HSE06 gives PdNiPtSi2 [#26] (+2.4% isotropic strain within the (100) plane) a volume per atom of 13.4 Å^3/atom. PET-MAD-S 1.6 (machine-learned potential) gives V2Ir3Zn [#123] a volume per atom of 13.7 Å^3/atom. HSE06 predicts that FeCo2Ni2 [#160] (-0.75% isotropic strain within the (0001) plane) (remark: doubtful) has a volume per atom of 11.7 Å^3/atom. PBEsol gives PtAgCu2 [#25] a volume per atom of 13.7 Å^3/atom. Experimentally, VPt (P4/mmm) has a volume of 14.08 Å³/atom (diffraction). PET-OMat-S (machine-learned potential) predicts that VPt [#129] has a volume per atom of 14.6 Å^3/atom. r2SCAN predicts that MnAl2 [#123] (remark: doubtful) has a volume per atom of 16.3 Å^3/atom. PET-OMat-S (machine-learned potential) gives ordered Pd5AuSe0.5S0.5 [#139] (uniaxial strain ε = +1% along [001]) a volume per atom of 16.3 Å^3/atom. PET-OMAD-S (machine-learned potential) predicts that ordered Pb3Ge1.5Si2.5 [#160] has a volume per atom of 28.6 Å^3/atom. PBEsol gives Ag2MnGaSe4 [#40] a volume per atom of 24.2 Å^3/atom. r2SCAN predicts that Y4N3 [#166] (P = 16 GPa) has a volume per atom of 15.5 Å^3/atom. In experiments on CdTe (F-43m), the volume is 34.01 Å³/atom (diffraction). PBEsol gives rock-salt cadmium(II) telluride a volume per atom of 27.1 Å^3/atom. r²SCAN+SOC predicts that Zr4AgIn3 [#123] has a volume per atom of 21.4 Å^3/atom. PBEsol gives ordered Ga0.2Sc0.8N [#166] a volume per atom of 10.8 Å^3/atom. Experimentally, unstrained BaAl2O4 (P6322) has a volume of 14.88 Å³/atom (diffraction). PBEsol predicts that paraelectric barium aluminum oxide (uniaxial strain ε = -1.2% along [0001]) has a volume per atom of 14.7 Å^3/atom. r2SCAN predicts that Fe3CoPt2 [C2/m] has a volume per atom of 13.2 Å^3/atom. GFN1-xTB (tight binding) predicts that Pd7In [I4/mmm] (-4.5% uniaxial strain along [001]) has a volume per atom of 15.8 Å^3/atom.